Calculated properties

Within DFT (PBEsol), Ni2SiO4 (space group Fd-3m) (-1.5% biaxial strain in the (111) plane) is found to have a maximum local spin moment of 1.581 μ_B, an E(ε) − E(0) of 4.398 meV atom⁻¹ and a mean in-plane stress (negative in compression) of -5.142 GPa. When unstrained Ni2SiO4 (Pnma) is measured, the ordered moment is 2.03 μB (for Ni, 2 K, neutron powder diffraction). Within r2SCAN meta-GGA, B1 aluminium antimonide is found to have a density of electronic states g(E) within roughly 0.4 eV on either side of the Fermi level of 0.468 states/eV per atom and a highest zone-center phonon frequency of the computed cell of 202.6 1/cm. trigonal Mo6BGe2 (space group P-31m) was studied in PET-MAD-S 1.6 (machine-learned potential), where its G_VRH equals 56.62 GPa, its E_VRH equals 150.1 GPa, its single-crystal elastic constant C11 equals 205.9 GPa, its single-crystal elastic constant C12 equals 61.46 GPa, its single-crystal elastic constant C13 equals 149.7 GPa and its single-crystal elastic constant C33 equals 267.2 GPa. K2PdF3Cl (space group Amm2) was studied in HISS, where its volume per atom equals 20 Å^3/atom.